Calculated properties

In experiments on TmAs (Fm-3m), the volume is 23.28 Å³/atom (diffraction). rock-salt thulium arsenide was studied in DFT (r2SCAN), where its average volume per atom equals 23.3 Å³ per atom.
Within r2SCAN-L, antiferroelectric potassium cyanide is found to have an average volume per atom of 21.9 Å³ per atom.
As measured, K3SbS4 (Cmc21) has a volume of 29.12 Å³/atom (diffraction). orthorhombic potassium thioantimonate was studied in r2SCAN+rVV10, where its average volume per atom equals 28.4 Å³ per atom.
Measurements on AgSbO3 (Fd-3m) find a volume of 13.44 Å³/atom (298 K, diffraction). silver antimonate (Fd$\bar{3}$m) was studied in B3LYP, where its average volume per atom equals 14.0 Å³ per atom.
B20 RuGe was studied in BLYP, where its average volume per atom equals 15.7 Å³ per atom.
In the lab, ScRu (Pm-3m) shows a volume of 16.43 Å³/atom (diffraction). Within rev-vdW-DF2, CsCl-type ScRu is found to have an average volume per atom of 16.2 Å³ per atom.
Experimentally, Cu3NbS4 (P-43m) has a volume of 20.80 Å³/atom (294 K, diffraction). sulvanite copper niobium sulfide (P$\bar{4}$3m) was studied in DFT-LDA, where its average volume per atom equals 19.1 Å³ per atom.
Measurements on AgGaSe2 (I-42d) find a volume of 24.26 Å³/atom (diffraction). Within r2SCAN+rVV10, chalcopyrite AgGaSe2 (I-42d) is found to have an average volume per atom of 24.5 Å³ per atom.